{"formula": "Ag4Au2Ga3Al3O12", "sg": "C2/m", "xc": "hybrid DFT (HSE06)", "computed minimum direct band gap [eV]": 2.39, "computed band gap in the presence of spin-orbit coupling [eV]": 2.34, "ρ [g/cm^3]": 7.83, "energy above the lowest-energy combination of other phases [meV per atom]": 3}
{"formula": "KAlTa4Te4", "sg": "C222", "xc": "r2SCAN+rVV10", "ρ [g/cm^3]": 5.95, "energy above the lowest-energy combination of other phases [meV per atom]": 25, "atomisation energy per atom [eV atom⁻¹]": 5.32, "density of states at the Fermi energy [per eV per atom]": 0.08}
{"formula": "ScTi2GeN2(10-10) surface", "sg": "P63mc", "xc": "RPBE", "DFT-RPBE adsorption energy E_ads of H [eV]": -0.35}
{"formula": "ScHf5N4 (scandium hafnium nitride)", "sg": "C2/m", "xc": "DFT (r2SCAN)", "ρ [g/cm^3]": 11.90, "energy above the lowest-energy combination of other phases [meV per atom]": 78, "atomisation energy per atom [eV atom⁻¹]": 7.09, "density of states at the Fermi energy [per eV per atom]": 0.33}
{"formula": "NbO(PO4)", "sg": "P4/nmm", "expt.": "NbO(PO4) (P4/n): volume 11.97 Å³/atom (diffraction)", "xc": "hybrid DFT (HSE06)", "average volume per atom [Å³/atom]": 12}
{"formula": "scandium(III) chromate (Sc2Cr3O12)", "sg": "P-1", "xc": "r2SCAN+rVV10", "incompressibility [GPa]": 34}
{"formula": "Nb4Mo10P7S14", "sg": "P321", "xc": "r2SCAN+rVV10", "interlayer sliding barrier [meV/Å^2]": 0.28, "interlayer sliding barrier (at the harder gap if there are two) [meV/Å^2]": 0.74}
{"formula": "Ca4SiS2", "sg": "Cmmm", "xc": "DFT (r2SCAN)", "remark": "the magnetic order is undecided", "magnetic moment [Bohr magnetons per atom]": 0.1}
{"formula": "GePSe", "sg": "Pnna", "xc": "r2SCAN+rVV10", "computed electronic band gap [eV]": 1.7}
{"formula": "ordered Ga0.75Al0.25N", "sg": "Pmn21", "expt.": "Ga0.75Al0.25N (alloy, amorphous): optical gap 4.1 eV (film, from transmission cutoff near 300 nm, UV-visible transmission)", "xc": "DD-r2SCANH with spin-orbit coupling", "computed electronic band gap [eV]": 4.4}
{"formula": "Bi14SnTcAs8S12", "sg": "P3m1", "xc": "hybrid DFT (HSE06)", "computed electronic band gap [eV]": 0.8}
{"formula": "CuHgSI", "sg": "Pna21", "xc": "r2SCAN+rVV10", "computed minimum direct band gap [eV]": 0.94}
{"formula": "RbSc2Ti3N6 (rubidium scandium titanium nitride)", "sg": "P-3m1", "xc": "DFT (r2SCAN)", "modulus of rigidity [GPa]": 119, "Young's modulus of elasticity [GPa]": 295}
{"formula": "In18Ga17Sn2P35 (indium gallium tin phosphide)", "sg": "Pmm2", "case": "non-spin-polarized", "xc": "r2SCANh", "average volume per atom [Å³/atom]": 23}
{"formula": "Tl2Ti4O9 (thallium titanium oxide)", "sg": "P-1", "xc": "r2SCAN+rVV10", "E_form [eV atom⁻¹]": -2.9}
{"formula": "Ta-Ir-Zn compound TaIr5Zn2", "sg": "I4/mmm", "xc": "DFT (r2SCAN)", "average volume per atom [Å³/atom]": 14}